At the vdW-DF3-opt2 level, SrAg4 in I4/mmm, tetragonal shows an energy of formation of -0.15 eV/atom.

According to HSEsol, CoNiAl12 in P-1 has a calculated band gap of 0.00 eV.

At the DFT-r2SCAN level, TiPt3Al5 in Imm2, orthorhombic (+2% uniaxial strain parallel to [100]) shows a longest distance from Ti to its first shell of neighbours of 2.586 Å and a mean transverse strain of -0.625 %.

According to sX-LDA, Zr2VSSe5 in P3m1, trigonal has a calculated band gap of 0.00 eV.

At the DFT-PBEsol level, Pb2S3 in P2_1/c, monoclinic (at p = 1 GPa) shows a volume of 24.4 Å³/atom.

According to rVV10, GeBi2Sb2Te7 in P-3m1 has a bulk modulus of 36 GPa.

According to DFT-r2SCAN, CuCPS in R3m, rhombohedral (R3m-type order, 40% pairs of dissimilar atoms) has a volume of 19.6 Å³/atom.

At the DFT-r2SCAN level, ScAgLiAl in F-43m, cubic shows an energy of formation of -0.37 eV/atom.

According to DFT-PBEsol, TiIr5 in F-43m, cubic (lattice parameters set to TiCo5 values) has a Poisson's ratio (Hill average) of 0.361, a longitudinal speed of sound in a polycrystal of 7.569 km/s, a transverse speed of sound in a polycrystal of 3.534 km/s and an elastic Debye temperature of 526.6 K.

At the DFT-HSE06 level, Cu2Sb-type MnAlGe (+1% uniaxial strain parallel to [100]) (remark: doubtful) shows an energy relative to the unstrained cell of 0.602 meV/atom and a uniaxial stress, positive in tension of 1.061 GPa.

According to HISS, Ti2TaNbCu2Al10 in I4/mmm, tetragonal has a volume of 15.5 Å³/atom.

According to DFT-r2SCAN, CoCu3 in Pm-3m, cubic (noncoplanar tetrahedral spin state) (remark: doubtful) has an energy relative to the parallel start of -9.058 meV per Co atom.

According to DFT (LDA), Au5In2Sn2 in P-3m1, trigonal (at p = 0.5 GPa) (remark: doubtful) has a density of states within about 0.2 eV of the Fermi level of 0.334 states/eV per atom.

According to r2SCAN+D3(BJ), SbAs5S3Se6 in Cm (-1.5% uniaxial strain along [100]) has a mean electron mass of 0.18 m_e.

According to rev-vdW-DF2, CeOBiS2 in P4/nmm, tetragonal has a density of states within about 0.2 eV of the Fermi level of 1.704 states/eV per atom, a spin polarisation near the Fermi level of 84.33 % and a largest spin moment on one atom of 0.688 μB.

At the DFT-PBEsol level, tetragonal YNbO4 in I41/a (-1% biaxial strain in the (001) plane) shows a volume of 12.0 Å³/atom. When unstrained YNbO4 (C2/c) is measured, the volume is 12.22 Å³/atom (diffraction).

At the DFT-PBEsol level, V4MnIr5 in P4/mmm, tetragonal shows a lattice constant a of 2.689 Å, a lattice constant c of 18.33 Å, a density of 15.28 g/cm³ and a mean distance to the nearest neighbour of 2.627 Å.

At the DFT-HSE06 level, Na2VS2F in C2/m, monoclinic (at p = 4 GPa) shows a net moment of 0.00 μB/atom.

According to MS0, In4GaP3As2 in Imm2, orthorhombic (+2% equibiaxial strain in (001)) has a calculated band gap of 0.53 eV.

At the SevenNet-l3i5 (machine-learned potential) level, CdBiAsO5 in P-1, triclinic shows a volume of 15.5 Å³/atom.

At the PBEsol+DMFT level, Ni5AlSe2 in I4/mmm, tetragonal (+0.75% equibiaxial strain in (001)) shows a calculated band gap of 0.00 eV.

At the PBEsol+SOC level, Cu2SnO4 in C2/m, monoclinic shows a net moment of 0.28 μB/atom.

At the r2SCAN+D3(BJ) level, C4H12F4O2Se2Sn2 in P-1, triclinic (remark: doubtful) shows a mean electron mass of 1.59 m_e.

At the DFT-PBEsol level, MnAu3Mg in P2_1/m, monoclinic shows a density of states within about 0.2 eV of the Fermi level of 0.386 states/eV per atom, a spin polarisation near the Fermi level of -20.54 % and a largest spin moment on one atom of 3.858 μB.

According to r2SCAN+D3(BJ), Rn in Im-3m, cubic (at p = 1.5 GPa) has a volume of 54.1 Å³/atom.

At the PET-OMat-S (machine-learned potential) level, Zr3B2 in P4/mbm, tetragonal shows a volume of 15.2 Å³/atom.

At the vdW-DF-cx level, InAsO4 in P2_1/c, monoclinic shows a hole mass (harmonic mean over directions) of 1.692 m_e.

According to rVV10, C2H8CdN2O4Te2 in P21/c (at 8 GPa) (remark: doubtful: the cell isn't fully relaxed) has a mean electron mass of 1.06 m_e.

At the GFN1-xTB (tight binding) level, SiSn in Fm-3m, cubic shows an energy relative to the P3m1 structure of -175.8 meV/atom.

At the MACE-MPA-0 (machine-learned potential) level, AgBC4N4 in P-43m (+1.6% uniaxial strain along [001], other dimensions held) shows an energy relative to the unstrained cell of 0.602 meV/atom and a uniaxial stress, positive in tension of 0.633 GPa.

According to GFN1-xTB (tight binding), In4Al3N2P5 in R3m, rhombohedral has a volume of 21.6 Å³/atom.

According to DFT-r2SCAN, CuC4N6 in P42/mnm (on the lattice of MnC4N6) has a shear modulus (Hill average) of 10.37 GPa, a Young's modulus (Hill average) of 25.73 GPa, an elastic constant C11 of 6.35 GPa, an elastic constant C12 of 4.27 GPa, an elastic constant C13 of 10.16 GPa and an elastic constant C33 of 189.8 GPa.